r2SCAN meta-GGA predicts that the (201) surface of PbTeO3 (space group P41) has a surface energy of 0.32 J/m2. r2SCAN+U predicts that triclinic V3TiSrO10 (space group P-1) has a bulk modulus of 98 GPa. r2SCAN meta-GGA predicts that orthorhombic SnZnN2 (space group Pna21) has a bulk modulus of 151 GPa. HSE06 hybrid DFT predicts that rhombohedral ZnCN2 (space group R-3m) has a computed least direct gap of 4.77 eV. r2SCAN meta-GGA predicts that KLi3PbO4 (space group P-1) has a net moment of 0.00 μB/atom. r2SCAN meta-GGA predicts that orthorhombic Al2Se2S (space group Imm2) has an energy of formation of -1.08 eV/atom. full matrix elements in PBEsol, on HSE06's bands gives rhombohedral perovskite AlBiO3 an electron mobility from full matrix elements of 65 cm²/(V s). r2SCAN meta-GGA predicts that orthorhombic MoTiAs2(110) surface (space group Pmc21) has a surface energy of 1.38 J/m2. derived from Eliashberg theory (on r2SCAN's linear response, with PBEsol's spin-orbit correction) gives tetragonal Pt4Mo (space group I4/m) a depairing current density without defects of 0.00 MA/cm². r2SCAN+rVV10 gives triclinic Cu3Tb7Te12 (space group P1) a density of 6.97 g/cm³ and an energy above competing phases of 14 meV/atom. r2SCAN with the coupling to phonons gives tetragonal Nb2BaNaO6 (space group P4/mmm) a Sommerfeld coefficient γ in r2SCAN, with any correction for spin-orbit coupling of 5.29 mJ/(mol K²). Boltzmann equation in r2SCAN predicts that wurtzite BP (space group P63mc) has a share of the lattice thermal conductivity that is tunnelling between modes at 300 K by the Boltzmann equation in r2SCAN of 0.02 %, a ratio of the best direction's lattice thermal conductivity to the worst's at 300 K by the Boltzmann equation in r2SCAN of 1.23, a lattice thermal conductivity in its worst direction at 300 K by the Boltzmann equation in r2SCAN of 347.39 W/(m K), a mean width of the phonons, as a share of their frequency, at 300 K by the Boltzmann equation in r2SCAN of 0.15 % and a mean lattice thermal conductivity in r2SCAN at 300 K of 400.5 W/(m K). Measurements on BP (F-43m) find a thermal conductivity of 350 W/(m K) (300 K). r2SCAN meta-GGA gives tetragonal Zr8N5 (space group P-4m2) a resistivity at 300 K of a square wire 8 nm wide in r2SCAN, with any correction for spin-orbit coupling of 50.7 μΩ cm, a Drude lifetime of the electrons at 300 K in r2SCAN, with any correction for spin-orbit coupling of 8.8 fs, a phonon-limited resistivity at 77 K by Ziman's formula in r2SCAN, with any correction for spin-orbit coupling of 5.99 μΩ cm, a plasma energy in r2SCAN, with any correction for spin-orbit coupling of 3.16 eV, a rise of the phonon-limited resistivity with temperature at 300 K in r2SCAN, with any correction for spin-orbit coupling of 0.421 % per K and a ratio of the highest to the lowest resistivity by direction in r2SCAN, with any correction for spin-orbit coupling of 1.91. r2SCAN meta-GGA gives CoAl6 (space group Cmcm) a density of 3.57 g/cm³, an energy above competing phases of 59 meV/atom, a cohesive energy of 3.92 eV/atom and a states at Fermi level of 0.42 per eV per atom. HSE06 hybrid DFT gives orthorhombic VCdO3Cl (space group Pnma) a computed band gap of 4.09 eV. ensemble Monte Carlo (on r2SCAN's valleys corrected by HSE06) gives orthorhombic In2Sr3P4 (space group Pnnm) (remark: still rising where the simulation ends) a maximum drift velocity of electrons at 600 K of 0.91 10⁷ cm/s.